DFT results

crystal  symmetry  case  functional  result  measured
wurtzite boron monoarsenide  P6$_3$mc  -  HSE06@PBE  calculated direct gap E$_g$,dir 2.866 eV  BAs (zinc blende, F-43m): smallest direct gap = 4.12 eV (300 K, spectroscopic ellipsometry)
YCoNi4  Cmmm  -  PBE  magnetization M 0.46 μ_B/atom  -
cubic MnPd  Pm$\bar{3}$m  -  PW91  DOS near E$_F$ (about ±0.4 eV) 0.557 states/eV per atom; max. atomic spin moment m$_s$ 3.695 μ_B  MnPd (CuAuI type, P4/mmm): ordered moment = 4.4 μB (for Mn, 298 K, neutron diffraction)
orthorhombic CoFe  Cmmm  +4.5% uniaxial strain parallel to [100]  WC  magnetization M 2.16 μ_B/atom  unstrained CoFe (Pm-3m): saturation moment per atom = 2.42 μB (ordered alloy)